Simulation summary

When CV2 [P-3m1] is calculated with HSE, the Debye temperature derived from elastic moduli is 558.9 K. As measured, CV2 (phase not stated) has a Debye temperature of 490 K (calorimetric, low-temperature specific heat). We ran HSE06+D3(BJ) on monoclinic C12H12S4 [No. 14] (under 6 GPa) and found that its computed lowest direct bandgap is 1.752 eV and its reciprocal of the direction-averaged inverse hole effective mass is 0.562 mₑ. When cubic titanium oxide TiO [No. 216] is calculated with MACE-MPA-0 (machine-learned potential), the average volume per atom is 11.8 Å3/atom. Measurements on TiO (Fm-3m) find a volume of 9.89 Å³/atom (diffraction). We ran PET-MAD-S 1.6 (machine-learned potential) on tetragonal Ti2TaNb5 intermetallic [No. 131] and found that its Voigt–Reuss–Hill shear modulus is 15.36 GPa, its polycrystalline Young's modulus (Hill) is 44.19 GPa, its elastic stiffness c11 is 135.7 GPa, its elastic stiffness c12 is 109.5 GPa, its elastic stiffness c13 is 110.5 GPa and its elastic stiffness c33 is 139.5 GPa. When orthorhombic BSb2Ti2Zr4 [No. 38] (biaxial ε_∥ = +1%, (100) plane) is calculated with GGA-PBEsol, the near-Fermi-level density of states (DOS, window half-width ≈ 0.2 eV) is 0.416 states/eV per atom, the energy difference ΔE with respect to the unstrained lattice is 2.443 meV atom⁻¹ and the mean biaxial stress (tension positive) is 2.174 GPa. When monoclinic indium lead sulfide InPbS3 [No. 12] is calculated with r2SCAN+D3(BJ), the D_calc is 5.503 g cm⁻³, the average distance from each atom to its closest neighbor is 2.546 angstrom, the cell length a is 12.70 angstrom, the b is 3.926 angstrom, the unit-cell edge length c is 10.13 angstrom and the ∠(a, c) of the conventional cell is 92.14 °. When orthorhombic tin sulfide Sn3S [No. 25] is calculated with LDA, the average volume per atom is 25.7 Å3/atom. We ran optPBE-vdW on monoclinic potassium calcium titanium selenide K2CaTiSe4 [No. 10] and found that its computed E_gap is 0.15 eV.